Computed values

[LDA] CGe13Si2 (P3m1, No. 156): calculated VBM–CBM gap = 0.00 eV
[r2SCAN+D3(BJ)] C10H2CuF12O4 (P-1), at 3 GPa: a-axis lattice constant = 4.702 Å, lattice constant c = 11.03 Å, ρ = 2.765 g/cc, average nearest-neighbor distance ⟨dNN⟩ = 1.297 Å, smallest first-neighbour distance of carbon = 1.072 Å, distance from C to its farthest first-shell neighbor = 1.531 Å [lab value: C10H2CuF12O4 (P-1): a = 5.53, b = 6.038, c = 11.266 Å (248 K, X-ray diffraction, on the paper's own axes)]
[r2SCAN+D3(BJ)] TaSn2S2Se4 (C2/m, No. 12), [010], [100] shear strain component = +1.5%: calculated VBM–CBM gap = 0.00 eV
[LDA] SeO2 (Pmc21): average volume per atom = 13.1 A^3/atom [lab value: SeO2 (P42/mbc): volume 14.58 Å³/atom (139 K, diffraction)]
[LDA] ordered Sr0.5Ca0.5PbSe2 (Imma, No. 74) (remark: doubtful: it includes the strain energy of another functional's geometry): formation energy per atom = -1.37 eV per atom
[PBEsol] RaPb2P2 (P-3m1, No. 164): average volume per atom = 31.0 A^3/atom
[r2SCAN+D3(BJ)] CO2-III (Cmce), at 2 GPa: electron effective mass = 1.32 m_e
[PBEsol] Mg2TiVIr2Zn2 (P-4m2, No. 115): formation energy per atom = -0.32 eV per atom
[PBEsol] MgTiF6 (P-31c), +1.5% uniaxial strain along [0001]: strain energy per atom = 0.803 meV/atom, stress along the uniaxial loading direction (positive for tension) = 1.411 GPa
[PBEsol] ZnB2SiO6 (R-3, No. 148) (remark: doubtful): harmonic mean of the directional hole effective masses = 1.633 m_e
[PBEsol] Al2Te3 (Imm2): ρ = 4.634 g/cc, average nearest-neighbor distance ⟨dNN⟩ = 2.599 Å, a-axis lattice constant = 4.153 Å, unit cell dimension b = 12.51 Å, lattice constant c = 6.025 Å, average distance from the Al site to its 4 nearest neighbors = 2.641 Å [lab value: Al2Te3 (hexagonal, P63mc): density 4.5 g/cm³]
[PBEsol+DMFT] Ta5VSi4 (P4/m, No. 83): largest persistent d-electron local moment in the paramagnet = 0.541 Bohr magnetons, maximum instantaneous local moment of a d shell = 1.927 Bohr magnetons, QP mass enhancement = 1.192
[HSE06+D3(BJ)] ScOBr (C2/m, No. 12): calculated VBM–CBM gap = 4.68 eV
[r2SCAN-L] TaCu4Al5 (P4/mmm, No. 123): N(E) within ~0.2 eV of EF = 0.395 states/eV per atom
[r²SCAN] La2Cr3Si (P6_3/mmc, No. 194): average volume per atom = 19.5 A^3/atom
[PBEsol] NaMgSb (P4/nmm), +2% uniaxial strain along [110]: calculated smallest valence-to-conduction band gap at the same k-point = 1.121 eV